How well do first-principles methods describe SbF3 (Ama2)?

Formation energy: calculated: PBE0 -2.392 eV/atom; HSEsol -2.382 eV/atom; r2SCAN0 -2.519 eV/atom; HSE06 -2.381 eV/atom; PBE+D3 -2.319 eV/atom; PBEsol -2.311 eV/atom; r2SCANh -2.496 eV/atom; revPBE -2.25 eV/atom; PBE -2.32 eV/atom; RPBE -2.274 eV/atom; LDA -2.5 eV/atom; r2SCAN+rVV10, corrected for spin-orbit coupling -2.498 eV/atom; HSE06, corrected for spin-orbit coupling -2.369 eV/atom; r2SCAN -2.482 eV/atom | experiment: -217.2 kcal/mol, or -2.355 eV/atom (formation enthalpy, 298 K)
Volume: calculated: MS2 16.37 Å³/atom; PET-OMATPES (a learned potential that was trained on r2SCAN), at its own relaxed structure and not DFT's 15.58 Å³/atom; vdW-DF2 17.29 Å³/atom; PBE0 17.82 Å³/atom; PBE 18.33 Å³/atom; HSEsol 16.38 Å³/atom; r2SCAN-L 16.61 Å³/atom; optB88-vdW 15.98 Å³/atom; LDA 14.28 Å³/atom; r2SCAN 16.41 Å³/atom; vdW-DF-cx 16.43 Å³/atom; BEEF-vdW 18.14 Å³/atom; PBEsol 16.26 Å³/atom; PET-OMat-S+D3(BJ) (machine-learned potential) 16.11 Å³/atom | experiment: 16.76 Å³/atom (diffraction)
Cohesive energy: calculated: r2SCAN 3.78 eV/atom; diffusion Monte Carlo on cohesion (with LDA's fixed nodes) 3.74 eV/atom; AFQMC, on the r2SCAN+rVV10 structure 3.75 eV/atom; diffusion Monte Carlo, on the r2SCAN+rVV10 structure 3.8 eV/atom; r2SCAN+rVV10 3.87 eV/atom; RPA, on the r2SCAN+rVV10 structure 3.58 eV/atom | experiment: 3.66 eV per atom (heats of formation); 352 kcal/mol, or 3.82 eV per atom (298 K)
Band gap: calculated: optB86b-vdW 4.59 eV; r2SCAN 5.05 eV; evGW0 7.83 eV; r2SCANh 5.77 eV; PBEsol 4.40 eV; r2SCAN-L 4.81 eV; BLYP 4.53 eV; HSE06 5.82 eV; PBE0 6.50 eV; AM05 4.48 eV; BEEF-vdW 4.62 eV; r2SCAN+D3 5.07 eV; LDA 4.34 eV; GW (G0W0 from r2SCAN) 7.10 eV | experiment: 4.3 eV (optical gap, UV-vis-NIR absorption edge)
Density: calculated: rev-vdW-DF2 4.57 g/cm³; r2SCAN 4.52 g/cm³; PBE+D3 4.47 g/cm³; r2SCAN+D4 4.66 g/cm³; HSE06+D3 4.499 g/cm³; r2SCAN+D3 4.67 g/cm³; r2SCAN+rVV10 4.78 g/cm³; optB86b-vdW 4.64 g/cm³ | experiment: 4.38 g/cm³ (288 to 298 K)